Within GGA-PBEsol, In4As2PSb (I-4, tetragonal) ((001) in-plane biaxial strain of +1%) (remark: without LO-TO splitting) is found to have a highest Γ-point phonon frequency of 289 cm-1.

BaRh2GaAs (I4mm, tetragonal) ((100) in-plane biaxial strain of +0.5%) was studied in GGA-PBEsol (remark: without LO-TO splitting), where its highest Γ-point phonon frequency equals 265 cm-1.

SrYZn2Ga2 (P-3m1) was studied in DFT-LDA (remark: without LO-TO splitting), where its highest Γ-point phonon frequency equals 229 cm-1.

Within GGA-PBEsol, In2Al2AsP3 (P-4m2, tetragonal) (remark: without LO-TO splitting) is found to have a highest Γ-point phonon frequency of 411 cm-1.

InGaAl3N5 (R3m, rhombohedral) ((0001) in-plane biaxial strain of +1.5%) was studied in GGA-PBEsol (remark: without LO-TO splitting), where its highest Γ-point phonon frequency equals 817 cm-1.

Within PET-MAD-S 1.6 (machine-learned potential), NiAs-type titanium monosulfide (-2.4% strain applied along the [1-100] axis) (remark: without LO-TO splitting) is found to have a highest Γ-point phonon frequency of 335 cm-1.

Pb2Cd2S3Te (Cm) (-0.8% uniaxial strain along [010]) was studied in r²SCAN (remark: doubtful: this method may have relaxed the cell to another structure than the given one; without LO-TO splitting), where its highest Γ-point phonon frequency equals 237 cm-1.

Ag2InSn (Amm2, orthorhombic) was studied in SevenNet-l3i5 (machine-learned potential) (remark: without LO-TO splitting), where its highest Γ-point phonon frequency equals 126 cm-1.

YAl2 (yttrium dialuminide) (P6/mmm, hexagonal) ((0001) in-plane biaxial strain of +2%) was studied in r²SCAN (remark: without LO-TO splitting), where its highest Γ-point phonon frequency equals 341 cm-1.

Within PET-OMat-S (machine-learned potential), ScRhCu2 (I4/mmm, tetragonal) (remark: without LO-TO splitting) is found to have a highest Γ-point phonon frequency of 248 cm-1.

Within r²SCAN, Sn4GeSeTe4 (R3m, rhombohedral) (remark: without LO-TO splitting) is found to have a highest Γ-point phonon frequency of 159 cm-1.

NiAs-type RhBi (P6_3/mmc, hexagonal) was studied in HISS (remark: without LO-TO splitting), where its highest Γ-point phonon frequency equals 229 cm-1.

Within PBEsol+D3(BJ), CBrN (Pmmn) (at 8 GPa) (remark: without LO-TO splitting) is found to have a highest Γ-point phonon frequency of 2238 cm-1. When CBrN (Pmmn) at ambient pressure is measured, the highest zone-centre phonon is 2190 cm⁻¹ (polycrystal, 78 K, Raman).

Within GGA-PBEsol, W2MoCr (Fm-3m) (remark: without LO-TO splitting) is found to have a highest Γ-point phonon frequency of 274 cm-1.

RbYSnBr6 (P312) (on the lattice of RbScSnBr6) was studied in GGA-PBEsol (remark: without LO-TO splitting), where its highest Γ-point phonon frequency equals 204 cm-1.

Within r²SCAN, MgLaCuP2 (P3m1, trigonal) ((11-20) in-plane biaxial strain of -1.6%) (remark: without LO-TO splitting) is found to have a highest Γ-point phonon frequency of 390 cm-1.

Within HSE, LaRu2SiAs (I4mm, tetragonal) (at a pressure of 2 GPa) (remark: without LO-TO splitting) is found to have a highest Γ-point phonon frequency of 383 cm-1.

Within PET-OMat-S (machine-learned potential), Cd4HgS3Te2 (R3m, rhombohedral) (under +6.75% shear between [11-20] and [1-100]) (remark: without LO-TO splitting) is found to have a highest Γ-point phonon frequency of 270 cm-1.

CeSnO4 (P4/mmm, tetragonal) was studied in SevenNet-l3i5 (machine-learned potential) (remark: without LO-TO splitting), where its highest Γ-point phonon frequency equals 588 cm-1.

NbIr (P4/mmm) (-0.5% uniaxial strain along [100]) was studied in GGA-PBEsol (remark: without LO-TO splitting), where its highest Γ-point phonon frequency equals 211 cm-1.

Within r²SCAN, AuGeTe4 (C2/m, monoclinic) ((010) in-plane biaxial strain of -2.4%) (remark: without LO-TO splitting) is found to have a highest Γ-point phonon frequency of 154 cm-1.

Within GGA-PBEsol, ZrMo2O8 (C2/c) (-1.5% uniaxial strain along [001]) (remark: without LO-TO splitting) is found to have a highest Γ-point phonon frequency of 1002 cm-1.

CaAuAl4Ge2 (R-3m, rhombohedral) was studied in PET-OMat-S (machine-learned potential) (remark: without LO-TO splitting), where its highest Γ-point phonon frequency equals 285 cm-1.

Within BEEF-vdW, Si2CSn (Fmm2, orthorhombic) ((010) in-plane biaxial strain of -3%) (remark: without LO-TO splitting) is found to have a highest Γ-point phonon frequency of 685 cm-1.

Within GGA-PBEsol, CsCuO2 (Cmcm, orthorhombic) (remark: without LO-TO splitting) is found to have a highest Γ-point phonon frequency of 659 cm-1.

Within r²SCAN, ScAlO3 (scandium aluminate) (R32, rhombohedral) (remark: without LO-TO splitting) is found to have a highest Γ-point phonon frequency of 695 cm-1.

ordered Cd0.6Mg0.4S (R3m, rhombohedral) was studied in r²SCAN (remark: without LO-TO splitting), where its highest Γ-point phonon frequency equals 377 cm-1.

NbNi3Al4 (Pm, monoclinic) was studied in GGA-PBEsol (remark: without LO-TO splitting), where its highest Γ-point phonon frequency equals 416 cm-1.

Within PBE0, Cd3Se2Te (P3m1, trigonal) (remark: without LO-TO splitting) is found to have a highest Γ-point phonon frequency of 196 cm-1.

Within rigid-ion Morse (force field), MgCoO2 (P4/mmm) (remark: not the ground state; without LO-TO splitting) is found to have a highest Γ-point phonon frequency of 641 cm-1.

Within GGA-PBEsol, BaPbF6 (barium hexafluoroplumbate) (R-3m, rhombohedral) (in the BaSnF6 lattice) (remark: without LO-TO splitting) is found to have a highest Γ-point phonon frequency of 533 cm-1.

Within GGA-PBEsol, InAlP2 (P-4m2) (remark: without LO-TO splitting) is found to have a highest Γ-point phonon frequency of 413 cm-1.